Computed values

In the lab, GaAl2N3 (alloy, P63mc) shows a band gap of 4.87 eV (film, optical transmittance and reflectance). At the DFT-HSE06 level, GaAl2N3 (space group I-4m2) (-4.5% uniaxial strain along [001], other dimensions held) shows a calculated smallest direct gap of 4.974 eV. At the DFT-r2SCAN level, YNi4Ge (space group Cmmm) shows a density of states within about 0.2 eV of the Fermi level of 0.638 states/eV per atom.